Simulation summary

beta-cristobalite-like carbon dioxide / DFT-HSE06 / atomic volume: 7.5 Å³ per atom [measured: CO2 (Pa-3): volume = 14.82 Å³/atom (150 K, diffraction)]
RhPdP [F-43m] / DFT-PBEsol / net magnetic moment μ: 0.00 μ_B/atom
ordered Hg0.5Cd0.5P2 [Pc] / DFT-r2SCAN / calculated bandgap energy: 1.58 eV
B8 beryllium sulfide / DFT-HSE06 (remark: without LO-TO splitting) / ω_max(Γ): 608 cm-1
Ca3Al2Si3S12 [Ia-3d] / DFT-HSE06 / calculated minimum direct band gap: 2.58 eV
Zn3InPS3 [R3m] / r²SCAN+rVV10 / formation energy from the elements: -0.76 eV per atom
Pb5Te4I (112) [I4/m] / DFT-r2SCAN (remark: perhaps lowered by a distortion) / surface formation energy: 0.14 J/m²
CaAg6Mg2Ge4O12 [C2/m] / DFT-r2SCAN / shear modulus μ: 57 GPa / elastic modulus (E): 148 GPa
indium(I) chloride [Fm-3m] / r²SCAN with the gap of HSE06, with independent particles / imaginary refractive index k of the film at 193 nm: 1.81 / n_film(193 nm): 1.30
tantalum trisulfide [P21/m] / r²SCAN+rVV10 / spin polarization of the current (negative for minority spin): 0.00 % / vF (rms): 9.32 10⁵ m/s / smallest principal plasma frequency: 1.30 eV / resistivity scaling figure of merit ρ0 × λ: 19.4 10⁻¹⁶ Ω m² / ρ0λ along the optimal transport axis: 9.2 10⁻¹⁶ Ω m² / ρλ along the worst axis: 128.9 10⁻¹⁶ Ω m²
W2Mn [I4/mmm] / DFT-r2SCAN / bulk modulus B: 203 GPa
chalcopyrite zinc tin nitride, temperature: 300, grain: 20 / DFT-r2SCAN / maximum directional lattice thermal conductivity at 300 K from the Boltzmann transport equation with r2SCAN: 51.86 W/m-K / average lattice thermal conductivity κL at 300 K without isotope scattering (Boltzmann transport equation, r2SCAN): 55.88 W/m-K / four-phonon (4ph) share of scattering among the phonons responsible for heat transport at 300 K from the Peierls–Boltzmann equation in r2SCAN: 5.0 % / thermal-conductivity-weighted median phonon mean free path at 300 K from r2SCAN BTE calculations: 181.8 nm / r2SCAN phonon thermal conductivity in the a direction at 300 K from Boltzmann transport theory: 46.07 W/m-K / b-axis κl at T = 300 K obtained by solving the BTE with the r²SCAN functional: 46.07 W/m-K
BiAuTe (010) [C2/c] / r²SCAN+rVV10 / surface formation energy: 0.42 J/m²
(H3O)2TeCl6 [R-3] / DFT-r2SCAN / bulk modulus B: 9 GPa
DyCuSi [P63/mmc] / DFT-r2SCAN / phonon-limited resistivity along the most conductive direction at 300 K: 34.97 μΩ·cm / resistivity anisotropy ρ_max/ρ_min: 3.23 / r2SCAN electron-phonon resistivity at 77 K in the Ziman approximation: 6.76 μΩ·cm / temperature coefficient of resistivity (TCR) due to electron-phonon scattering at 300 K, calculated with r2SCAN: 0.370 % per K / Drude momentum relaxation time at T = 300 K calculated with r²SCAN: 12.5 fs / unscreened plasma frequency ωp from the r²SCAN functional: 2.93 eV
Bi2MgTe4 [R-3m] / perturbation theory (r²SCAN) / high-frequency dielectric constant ε∞ used in the AMSET calculation: 15.9
Zn4P6N12S (110) [I-43m] / DFT-r2SCAN (remark: may be polar) / surface formation energy: 2.20 J/m²
AgScTe2 [R-3m] / DFT-r2SCAN / net magnetic moment μ: 0.00 μ_B/atom
Cu5ZnO8 [I-4m2] / r²SCAN+U / formation energy from the elements: -0.75 eV per atom
Ca3LaGe4 [Imm2] / DFT-r2SCAN / calculated density: 4.52 g cm⁻³ / formation energy ΔEcp relative to the most competing phases: 24 meV/atom / crystal binding energy relative to isolated atoms: 4.01 eV per atom / DOS at EF: 0.51 per eV per atom
K4Sr3Bi(CO3)4SeF3 [Pmm2] / DFT-HSE06 / calculated bandgap energy: 2.51 eV
ScVPt6 [Fm-3m] / DFT-r2SCAN / calculated bandgap energy: 0.00 eV
Cs3Mo2N5 [R-3c] / DFT-HSE06 / calculated bandgap energy: 2.15 eV
Hf3O2S4 [C2/m] / r²SCAN+rVV10 / net magnetic moment μ: 0.00 μ_B/atom
BaGeSi [P21/m] / DFT-r2SCAN / net magnetic moment μ: 0.00 μ_B/atom
NaCdBS3 [Cc] / a fit to the RPA's screening (on r²SCAN's bands) / screening parameter: 1.24 Å⁻¹
lutetium monosulfide [P-6m2] / DFT-r2SCAN / vF (rms): 5.28 10⁵ m/s / plasma frequency for light polarized along a: 2.92 eV / plasma frequency along the b axis: 2.92 eV / ħω_p,c: 3.19 eV
lead hexafluorosilicate [P-1] / r²SCAN+rVV10 / atomic volume: 12.1 Å³ per atom
BaCu14O8 [F222] / r²SCAN+U / atomic volume: 14.2 Å³ per atom
ZnIn2SnP4 [I-42m], temperature: 300 / Boltzmann equation in PET-MAD, on a structure that the potential relaxed and DFT didn't / proportion of lattice thermal conductivity due to interband phonon tunnelling at 300 K (Boltzmann transport, machine-learned interatomic potential): 0.14 % / four-phonon scattering fraction for heat-carrying phonons at 300 K (BTE, MLIP): 18.9 % / Λ at κ_cum/κL = 0.5 (MLP-based phonon BTE, 300 K): 389.1 nm / a-axis lattice thermal conductivity at 300 K (BTE, machine-learned potential): 37.95 W/m-K / MLIP-BTE κl ∥ b at 300 K: 37.95 W/m-K / lattice thermal conductivity κL in the c direction at 300 K from the phonon BTE with a machine learning interatomic potential: 37.90 W/m-K
Ta13Nb2 (110) [P42/mnm] / DFT-PBEsol / surface formation energy: 2.73 J/m²
ScTi2N3 [P-3m1] / r²SCAN, from the optical spectrum / intraband plasma frequency: 5.11 eV